Simulation summary

crystal & space group & system & theory & remark & highest optical phonon frequency at Γ [cm⁻¹] & experiment \\
\hline
ordered Hg$_{0.5}$Mg$_{0.5}$Se$_{0.75}$Te$_{0.25}$ & P$\bar{4}$m2 & +1.6% biaxial strain in (100), no Poisson relaxation & DFT (PBEsol) & doubtful: differences from other cells or methods may come from unequal k-meshes, smearings or other settings; without LO-TO splitting & 278 & - \\
Ti$_3$ReAu$_2$ & P4/mmm & - & PET-OMat-S (machine-learned potential) & without LO-TO splitting & 298 & - \\
KGaSi & P-6m2 & - & DFT (PBEsol) & without LO-TO splitting & 369 & - \\
CsPbBr3 & R-3c & -3% biaxial strain in the (0001) plane & MACE-MPA-0+D3(BJ) (machine-learned potential) & without LO-TO splitting & 163 & - \\
Rb$_3$AuI$_2$ & I4/mmm & - & HISS+SOC & without LO-TO splitting & 78 & - \\
MnNi$_7$ & Fm$\bar{3}$m & - & HSE06 hybrid DFT & doubtful: the cells may be in different spin or electronic states, so their differences needn't come from the stated change; without LO-TO splitting & 304 & - \\
Mg$_3$Ir$_2$RhAl$_3$ & P$\bar{6}$2m & - & DFT (PBEsol) & without LO-TO splitting & 379 & - \\
TaSnSSe$_3$ & P3m1 & strained +1.5% in shear between [11$\bar{2}$0] and [1$\bar{1}$00] & r2SCAN+D3(BJ) & without LO-TO splitting & 328 & - \\
KAgC$_2$ & P4/mmm & -2.25% biaxial strain in (110), no Poisson relaxation & DFT (PBEsol) & without LO-TO splitting & 2051 & unstrained KAgC2 (P4/mmm): highest zone-centre phonon 1963 cm⁻¹ (Raman) \\
SrPdAuSi2 & I-4m2 & - & MACE-MPA-0 (machine-learned potential) & without LO-TO splitting & 314 & - \\
Sr$_4$MgTe$_5$ & R$\bar{3}$m & - & PET-OMAD-S (machine-learned potential) & without LO-TO splitting & 217 & - \\
V$_2$CN & P$\bar{6}$m2 & - & PET-OMat-S (machine-learned potential) & without LO-TO splitting & 692 & - \\
TaOCl$_2$Br & C2/m & - & HSE06+D3(BJ) & without LO-TO splitting & 464 & - \\
Sc2HfO5 & Cmcm & - & PET-MAD-S 1.6 (machine-learned potential) & without LO-TO splitting & 740 & - \\
ordered AlP$_{0.25}$As$_{0.5}$Sb$_{0.25}$ & R3m & - & DFT (PBEsol) & without LO-TO splitting & 431 & - \\
ZnSe & R3m & - & DFT (PBEsol) & without LO-TO splitting & 227 & ZnSe (zincblende, F-43m): highest zone-centre phonon 207 cm⁻¹ (Raman scattering) \\
Ge$_5$Si$_2$C & Cmm2 & at 16 GPa & GFN1-xTB (tight binding) & without LO-TO splitting & 634 & - \\
LaPtGe$_3$ & I4mm & uniaxial ε_[001] = +3%, ε$_⊥$ = 0 & DFT (PBEsol) & without LO-TO splitting & 226 & - \\
MgSc$_2$O$_4$ & Cmce & - & SevenNet-0 (machine-learned potential) & without LO-TO splitting & 668 & - \\
K$_2$ScInO$_4$ & P2/m & constrained to the K$_2$TlInO$_4$ lattice & DFT (PBEsol) & without LO-TO splitting & 473 & - \\
Cu2Ba2STeSe & Cm, #8 & biaxially strained by -1% in the (001) plane & r2SCAN meta-GGA & without LO-TO splitting & 262 & - \\
Ag$_2$CdGeS$_2$Se$_2$ & Fmm2 & - & DFT (PBEsol) & without LO-TO splitting & 339 & - \\
HfAg2 & P4/nmm & - & PET-OMat-S (machine-learned potential) & without LO-TO splitting & 150 & - \\
Fe$_3$CuNi$_2$Ge$_2$ & Fmmm & - & PET-OMat-S (machine-learned potential) & without LO-TO splitting & 286 & - \\
MgHfCu$_4$Zn$_2$ & P4/mmm & - & DFT (PBEsol) & without LO-TO splitting & 287 & - \\
TiZnRhGa & I$\bar{4}$m2 & - & PET-OMAD-S (machine-learned potential) & without LO-TO splitting & 251 & - \\
Ni$_2$TaAl$_3$ & Cmmm & - & PET-OMat-S (machine-learned potential) & without LO-TO splitting & 384 & - \\
Hf$_2$PbSiO$_8$ & Cmm2 & - & DFT (PBEsol) & without LO-TO splitting & 790 & - \\
KY$_2$NbO$_6$ & C2/m & - & HSE06 hybrid DFT & without LO-TO splitting & 817 & - \\
CsPb$_2$F$_5$ & I4/mmm & uniaxial ε_[100] = +1.6%, ε$_⊥$ = 0 & r2SCAN meta-GGA & without LO-TO splitting & 317 & - \\
VPbO2 & R-3m & +1% uniaxial strain along [11-20] & r2SCAN meta-GGA & doubtful: the cells may be in different spin or electronic states, so their differences needn't come from the stated change; without LO-TO splitting & 539 & - \\
AuCuIn$_2$Se$_4$ & I$\bar{4}$ & - & BEEF-vdW & without LO-TO splitting & 193 & - \\